HSE06 hybrid DFT run on galena (PbS) finished: calculated band gap Eg = 0.9 eV; vs expt.: band gap 0.42 eV (NaCl type, 300 K, direct)
B3LYP run on ZnHgSeTe (P3m1) finished: calculated band gap Eg = 0.8 eV
HSE06@PBE run on monoclinic GeSi2N4 (Pm, monoclinic), at 10 GPa finished: calculated band gap Eg = 5.5 eV
SCAN run on rhombohedral Sc4Al3N7 (R3m, rhombohedral) finished: calculated band gap Eg = 0.7 eV
DFT (PBE) run on In2AlP2Sb (P3m1), on the lattice of In2AlAs2Sb finished: calculated band gap Eg = 0.0 eV
HSE06@PBE run on cubic KZnF3 (Pm-3m, cubic), on the lattice of KCdF3 finished: calculated band gap Eg = 5.4 eV
DFT-LDA run on Hg3SeTe2 (I-4m2), on the lattice of Cd3SeTe2 finished: calculated band gap Eg = 0.0 eV
HSEsol run on monoclinic ordered Si0.5Ge2.5Sb4 (Pm, monoclinic) finished: calculated band gap Eg = 0.0 eV
DFT (PBE) run on monoclinic Pt3NiGeSi3 (Pm, monoclinic), +0.75% shear strain between [001] and [010] finished: calculated band gap Eg = 0.0 eV
optB86b-vdW run on orthorhombic PbHfO3 (Amm2, orthorhombic), +1.2% biaxial strain in the (100) plane finished: calculated band gap Eg = 2.7 eV; vs expt.: unstrained PbHfO3 (perovskite, Pbam): band gap 3.4 eV (optical measurement)
DFT (PBEsol) run on trigonal FePO4 (remark: not the ground state) finished: calculated band gap Eg = 1.2 eV
DFT (PBE) run on monoclinic Hg2ZnTe3 (C2, monoclinic), +2% biaxial strain in the (001) plane, other dimensions held finished: calculated band gap Eg = 0.8 eV
DFT (PBEsol) run on monoclinic Mn2ZnS3 (C2/m, monoclinic), C2/m order (remark: not the ground state) finished: calculated band gap Eg = 0.0 eV
HSE06 hybrid DFT run on monoclinic ordered GeS0.5Se0.25Te0.25 (Pm, monoclinic) finished: calculated band gap Eg = 1.1 eV
r2SCAN meta-GGA run on cubic PbZrO3 (Pm-3m) finished: calculated band gap Eg = 2.9 eV
DFT (PBEsol) run on monoclinic YSc3AlN5 (Cm, monoclinic) finished: calculated band gap Eg = 0.3 eV